First-principles data

[rVV10] hcp aluminum in P63/mmc, hexagonal, -1% biaxial strain in the (0001) plane: volume per atom = 16.4 Å³/atom; vs experiment: unstrained Al (Fm-3m): volume = 16.41 Å³/atom (diffraction)
[LDA] Ga5AlP5As in Cm, monoclinic, at 0.5 GPa: lattice parameter along the a axis = 12.93 Å, lattice constant b = 3.823 Å, c-axis length = 10.88 Å, ρ = 4.158 g/cm3, average nearest-neighbour interatomic distance = 2.293 Å, minimum first-shell coordination distance d_min of As = 2.317 Å
[HSE06@PBE] SrAl2HfO6 in Imm2, orthorhombic: calculated electronic band gap = 5.90 eV
[GW (G0W0@PBE)] GaP (gallium phosphide): calculated electronic band gap = 2.08 eV; vs experiment: band gap = 2.25 eV (zincblende, indirect)
[rev-vdW-DF2] PbGeO2 in Cm, monoclinic: volume per atom = 17.6 Å³/atom
[r2SCAN] BaAg4PSb in R3m, rhombohedral (remark: doubtful: the average over energy may be far from the value at the Fermi level itself, and can even change the other way): electronic DOS in a window of about ±0.2 eV centered on the Fermi energy = 0.141 states/eV per atom
[PBE] LaScAl2O6 in P21/c, monoclinic: volume per atom = 12.3 Å³/atom
[PBE] ZrTiH2 in Pm, monoclinic, -0.75% biaxial strain in the (001) plane: electronic DOS in a window of about ±0.4 eV centered on the Fermi energy = 0.634 states/eV per atom, strain energy per atom = 0.940 meV/atom, avg. in-plane stress (+ = tension) = -1.528 GPa
[PBEsol] Si3SnC2 in P321: calculated minimum direct energy gap = 1.192 eV
[HSE06] KNaGa2Te4 in I422, tetragonal, -1% uniaxial strain along [110]: calculated electronic band gap = 1.06 eV
[PBEsol] CdHg5Te6 in C2, monoclinic: m_e* = 0.37 m0
[PET-OMat-S (machine-learned potential)] Al4InN5 in R-3m, rhombohedral (remark: without LO-TO splitting): top zone-centre optical mode = 779 cm^-1